Calculated properties

| Compound | Symmetry | System | experiment | Method | Cell volume per atom [Å³ per atom] |
|---|---|---|---|---|---|
| MgHf2TiN4 | No. 152 | - | - | r2SCAN meta-GGA | 11 |
| Rb2CaO2 | Pbcn | - | - | r2SCAN meta-GGA | 22 |
| Al2Mo3N6 | No. 182 | - | - | r2SCAN meta-GGA | 10 |
| Sc16O15 | R-3m | - | - | r²SCAN+rVV10 | 11 |
| Mg3Ga2Te4O18 | No. 150 | - | - | r²SCANh | 11 |
| scheelite-type PuGeO4 | - | - | - | r²SCAN+rVV10 | 12 |
| Mo9Tc11Zn3Si37 | P4mm | no spin | - | r2SCAN meta-GGA | 13 |
| Cr2Pt2N | No. 194 | - | - | DFT (PBEsol) | 11 |
| NaHoTi2O6 | No. 31 | - | - | r2SCAN meta-GGA | 11 |
| LuHf2ON3 | No. 63 | - | - | r2SCAN meta-GGA | 12 |
| La2MnHfW6O24 | P1 | - | - | r2SCAN meta-GGA | 14 |
| Sc8Zr4Co2Ru3Al | No. 71 | - | - | r2SCAN meta-GGA | 20 |
| W3O8(SO4) | No. 14 | - | - | HSE06+D3 | 13 |
| Ta3Fe2Ru2 | No. 139 | - | - | r2SCAN meta-GGA | 15 |
| MnAs2 | Pnnm | - | - | r2SCAN meta-GGA | 19 |
| (CO2)(SO2F2) | Cmm2 | - | - | r²SCAN+rVV10 | 14 |
| TaGa2Al | No. 119 | - | - | r²SCAN+rVV10 | 15 |
| Ga6GeIO13F3 | Cm | - | - | optB86b-vdW | 10 |
| Ca3Ga3Ge3O14 | No. 150 | - | - | r2SCAN meta-GGA | 12 |
| Mg17Cd12 | No. 217 | - | - | r2SCAN meta-GGA | 22 |
| CdZnSeS | No. 29 | - | - | r2SCAN meta-GGA | 24 |
| Th2N2Te | No. 164 | - | Th2N2Te (I4/mmm): volume 21.81 Å³/atom (diffraction) | r2SCAN meta-GGA | 22 |
| HfTi2N2 | No. 71 | - | - | r2SCAN meta-GGA | 12 |
| Ta7S | P4/nmm | - | - | r²SCAN+rVV10 | 18 |